Calculated properties

HfRhCo4 [F-43m] was studied in r²SCAN, where its net magnetic moment μ equals 1.18 μ_B/atom. Ti3Ag5 [Amm2] was studied in HSE12, where its net magnetic moment μ equals 0.59 μ_B/atom. TaCo2Al [Fm-3m] (-0.75% uniaxial strain along [110]) was studied in PBEsol+SOC, where its net magnetic moment μ equals 0.48 μ_B/atom. Measurements on unstrained TaCo2Al (Fm-3m) find a saturation moment per atom of 0.375 μB. BaFeZnF6 [P312] was studied in HSE06, where its net magnetic moment μ equals 0.44 μ_B/atom. Sr2Fe2OSe2F2 [I4/mmm] (at 8 GPa) was studied in r²SCAN (remark: doubtful: two programs disagree under PBEsol), where its net magnetic moment μ equals 0.89 μ_B/atom. Within r²SCAN, Ti2CuIn [P4/mmm] (remark: doubtful) is found to have a net magnetic moment μ of 0.54 μ_B/atom. D019 Fe3Ga (+0.8% uniaxial strain along [0001]) was studied in r²SCAN, where its net magnetic moment μ equals 1.85 μ_B/atom. MnAg2AuS4 [I-42m] (-0.5% biaxial strain in the (001) plane) was studied in r²SCAN, where its net magnetic moment μ equals 0.26 μ_B/atom. Within r²SCAN, RuAlCl6 [R-3m] (+1% uniaxial strain along [0001]) (remark: not the ground state) is found to have a net magnetic moment μ of 0.00 μ_B/atom. V4GeTe8 [F-43m] was studied in HSE06, where its net magnetic moment μ equals 0.57 μ_B/atom. dicobalt silicide [Fm-3m] (on the lattice of Ir2Si) was studied in TM, where its net magnetic moment μ equals 0.43 μ_B/atom. B2 MnPd [Pm-3m] (+1% biaxial strain in the (110) plane) was studied in r2SCAN+rVV10 (remark: not the ground state), where its net magnetic moment μ equals 2.29 μ_B/atom. NbMoSe3Te [P3m1] was studied in r2SCAN+rVV10 (remark: doubtful: two programs disagree under rVV10), where its net magnetic moment μ equals 0.14 μ_B/atom. HfCo4Pt [F-43m] was studied in PBEsol, where its net magnetic moment μ equals 0.92 μ_B/atom. Rb2VMnF6 [Fm-3m] was studied in r2SCAN+SOC, where its net magnetic moment μ equals 0.20 μ_B/atom. Within PBEsol, Mn2FeAl3 [P4/mmm] (+6.75% shear strain between [001] and [110]) is found to have a net magnetic moment μ of 0.69 μ_B/atom.